DFT results

We ran r²SCAN+D3(BJ) on W2SSeTe2 (space group P3m1) and found that its lattice constant a is 3.379 Å, its lattice constant c is 13.46 Å, its density is 9.156 g/cm³, its mean distance to the nearest neighbour is 2.561 Å, its shortest distance from Te to its first shell of neighbours is 2.703 Å and its longest distance from Te to its first shell of neighbours is 2.711 Å. When NbLaSe4 (space group #115) (under 1.5 GPa pressure) is calculated with DFT (PBEsol), the lattice constant a is 4.572 Å, the lattice constant c is 7.026 Å, the density is 6.193 g/cm³, the mean distance to the nearest neighbour is 2.738 Å, the shortest distance from Se to its first shell of neighbours is 2.600 Å and the longest distance from Se to its first shell of neighbours is 3.276 Å. When TaK2SbO6 (space group #123) (+1% axial strain in the [110] direction) is calculated with DFT (r2SCAN), the lattice constant a is 3.998 Å, the lattice constant c is 7.926 Å, the density is 6.252 g/cm³, the mean distance to the nearest neighbour is 2.152 Å, the shortest distance from O to its first shell of neighbours is 1.976 Å and the longest distance from O to its first shell of neighbours is 1.999 Å. When TiHfSr2O6 (space group #83) (ε_biax = +0.75% in the (001) plane) is calculated with DFT (PBE), the lattice constant a is 5.710 Å, the lattice constant c is 4.067 Å, the density is 6.232 g/cm³, the mean distance to the nearest neighbour is 2.140 Å, the shortest distance from Hf to its first shell of neighbours is 2.034 Å and the longest distance from Hf to its first shell of neighbours is 2.087 Å. When Ru2BiTiO6 (space group #146) is calculated with DFT (PBEsol), the lattice constant a is 5.137 Å, the lattice constant c is 15.14 Å, the density is 7.988 g/cm³, the mean distance to the nearest neighbour is 2.008 Å, the shortest distance from Bi to its first shell of neighbours is 2.223 Å and the longest distance from Bi to its first shell of neighbours is 2.223 Å. We ran DFT (PBEsol) on orthorhombic PbF2 (ε_biax = +1% in the (010) plane) and found that its lattice constant a is 6.472 Å, its lattice constant b is 3.833 Å, its lattice constant c is 7.740 Å, its density is 8.482 g/cm³, its mean distance to the nearest neighbour is 2.423 Å and its shortest distance from Pb to its first shell of neighbours is 2.410 Å. Measurements on PbF2 (Pnma) find a = 6.427, b = 3.891, c = 7.636 Å (diffraction, on the paper's own axes). Measurements on unstrained PbF2 (α, orthorhombic, Pnma) find a density of 8.24 g/cm³. We ran DFT (PBE) on Al6Fe6Tm (space group #71) and found that its lattice constant a is 4.977 Å, its lattice constant b is 8.474 Å and its lattice constant c is 8.609 Å. When MnFe3Ni3Co (space group Pmm2) (at 3 GPa) is calculated with DFT (PBEsol), the lattice constant a is 3.990 Å, the lattice constant b is 7.992 Å, the lattice constant c is 5.415 Å, the density is 8.800 g/cm³, the mean distance to the nearest neighbour is 2.385 Å and the shortest distance from Co to its first shell of neighbours is 2.391 Å. When CuPbK2Cl6 (space group #225) is calculated with DFT (r2SCAN), the lattice constant a is 10.32 Å, the density is 3.391 g/cm³, the mean distance to the nearest neighbour is 2.699 Å, the shortest distance from Cu to its first shell of neighbours is 2.421 Å and the longest distance from Cu to its first shell of neighbours is 2.421 Å. We ran DFT (PBEsol) on cubic Na3Sb (space group Fm-3m) and found that its lattice constant a is 7.459 Å, its density is 3.053 g/cm³ and its mean distance to the nearest neighbour is 3.230 Å. When Na3Sb (hexagonal, P63/mmc) is measured, the density is 2.67 g/cm³ (calculated density). When NbWS3Se (space group P3m1) (-0.8% biaxial strain in the (0001) plane) is calculated with PBE+D3(BJ), the lattice constant a is 3.229 Å, the lattice constant c is 12.14 Å, the density is 6.846 g/cm³, the mean distance to the nearest neighbour is 2.451 Å, the shortest distance from S to its first shell of neighbours is 2.411 Å and the longest distance from S to its first shell of neighbours is 2.451 Å. We ran DFT (PBEsol) on NiFeB (space group #69) (ε_biax = -1% in the (100) plane) and found that its lattice constant a is 4.189 Å, its lattice constant b is 6.899 Å, its lattice constant c is 7.052 Å, its density is 8.170 g/cm³, its mean distance to the nearest neighbour is 2.107 Å and its shortest distance from Ni to its first shell of neighbours is 2.098 Å. When ordered Sn0.5Si0.5O2 (space group #5) (ε_biax = -3% in the (001) plane) is calculated with DFT (PBE), the lattice constant a is 5.160 Å, the lattice constant b is 9.146 Å, the lattice constant c is 9.118 Å, the density is 3.255 g/cm³, the mean distance to the nearest neighbour is 1.708 Å and the shortest distance from Si to its first shell of neighbours is 1.621 Å. We ran DFT (PBE) on Ni2Co4Rh (space group #160) (ε_biax = +3% in the (0001) plane) and found that its lattice constant a is 2.625 Å, its lattice constant c is 42.39 Å, its density is 8.983 g/cm³, its mean distance to the nearest neighbour is 2.497 Å, its shortest distance from Rh to its first shell of neighbours is 2.614 Å and its longest distance from Rh to its first shell of neighbours is 2.629 Å. When MnSnO4 (space group Cmmm) is calculated with DFT (LDA), the lattice constant a is 6.380 Å, the lattice constant b is 6.467 Å, the lattice constant c is 3.028 Å, the density is 6.317 g/cm³ and the mean distance to the nearest neighbour is 1.901 Å. We ran DFT (PBE) on TaNb3Co8 (space group R3m) (-0.8% uniaxial strain along [0001]) and found that its lattice constant a is 4.762 Å, its lattice constant c is 23.09 Å, its density is 10.23 g/cm³, its mean distance to the nearest neighbour is 2.491 Å, its shortest distance from Co to its first shell of neighbours is 2.356 Å and its longest distance from Co to its first shell of neighbours is 2.394 Å.